Computed values

| Formula | Space group | System | experimental value | Method | Remark | Result |
|---|---|---|---|---|---|---|
| In2Ga2As3Sb | Fmm2 | Ge-for-Sb substitution, substituted fraction x = 1/4 | - | DFT-r2SCAN | - | lattice constant a 8.375 angstrom; cell length b 8.453 angstrom; unit cell dimension c 12.06 angstrom; average nearest-neighbor distance at the 4-coordinate dopant site 2.528 angstrom; ΔV_atom/V_atom -1.356 % |
| GdMnO3 (gadolinium manganite) | Pnma | - | a = 5.866, b = 7.431, c = 5.318 Å (diffraction, on the paper's own axes) | DFT-PBEsol | not the ground state | lattice constant a 5.547 angstrom; cell length b 7.566 angstrom; unit cell dimension c 5.283 angstrom; density ρ 7.795 g/cm³; mean nearest-neighbor separation 2.029 angstrom; shortest nearest-neighbor distance 1.963 angstrom |
| Ba3CaRh2O9 | P-3m1 | - | - | DFT-PBEsol | - | lattice constant a 5.758 angstrom; unit cell dimension c 7.106 angstrom |
| Sc3Te2S2 | C2/m | - | - | DFT-r2SCAN | - | lattice constant a 12.68 angstrom; cell length b 3.809 angstrom; unit cell dimension c 6.980 angstrom; density ρ 4.523 g/cm³; mean nearest-neighbor separation 2.698 angstrom; β angle of the conventional unit cell 98.26 degrees |
| Zr5Pb3S | P63/mcm | - | - | DFT-r2SCAN | - | lattice constant a 8.650 angstrom; unit cell dimension c 6.059 angstrom |
| K2NaI3 | Immm | - | - | DFT-r2SCAN | - | lattice constant a 4.828 angstrom; cell length b 6.941 angstrom; unit cell dimension c 14.65 angstrom |
| La6SnO12 | R-3 | - | - | DFT-r2SCAN | - | lattice constant a 10.43 angstrom; unit cell dimension c 9.873 angstrom |
| HfIrRhSn | I-4m2 | - | - | DFT-r2SCAN | - | lattice constant a 4.226 angstrom; unit cell dimension c 7.517 angstrom |
| Cu2CrSiSe4 | Fmm2 | - | - | DFT-r2SCAN | - | lattice constant a 8.108 angstrom; cell length b 8.109 angstrom; unit cell dimension c 10.47 angstrom; density ρ 5.048 g/cm³; mean nearest-neighbor separation 2.353 angstrom; mean bond length at the Cr site for 4-fold coordination 2.545 angstrom |
| NaAcFeH6 | P3m1 | - | - | DFT-r2SCAN | - | lattice constant a 4.933 angstrom; unit cell dimension c 4.455 angstrom |
| FeGa3 (iron trigallide) | P42/mnm | Zr-for-Ga substitution (2-fold site), substituted fraction x = 1/24 | - | DFT-r2SCAN | doubtful | lattice constant a 6.317 angstrom; unit cell dimension c 6.297 angstrom; average nearest-neighbor distance at the 2-coordinate dopant site 2.569 angstrom; ΔV_atom/V_atom 1.095 % |
| ZrTi2Sn2Se10 | - | Pb-for-Sn substitution in a sheet, substituted fraction x = 1/6 | - | DFT-r2SCAN | - | lattice constant a 3.736 angstrom; cell length b 32.61 angstrom; thickness t measured between outermost atomic centres 3.365 angstrom; average nearest-neighbor distance at the 6-coordinate dopant site 2.802 angstrom; change in the in-plane area per atom 0.543 % |
| CdI2 | - | Br substituting for I in a sheet, 1 in 24 | - | DFT-r2SCAN | - | lattice constant a 4.276 angstrom; thickness t measured between outermost atomic centres 3.486 angstrom; average nearest-neighbor distance at the 3-coordinate dopant site 2.842 angstrom; change in the in-plane area per atom -0.529 % |
| InGaAl2P4 | P-4m2 | - | - | DFT-r2SCAN | - | lattice constant a 3.939 angstrom; unit cell dimension c 22.35 angstrom |
| SrPd4Si2 | P42/mnm | - | - | DFT-r2SCAN | - | lattice constant a 7.953 angstrom; unit cell dimension c 3.756 angstrom; density ρ 7.960 g/cm³; mean nearest-neighbor separation 2.549 angstrom; shortest nearest-neighbor distance 2.464 angstrom |
| KScSeTe | R3m | - | - | DFT-HSE06 | - | lattice constant a 4.136 angstrom; unit cell dimension c 23.69 angstrom; density ρ 4.125 g/cm³; mean nearest-neighbor separation 2.942 angstrom; shortest nearest-neighbor distance 2.771 angstrom |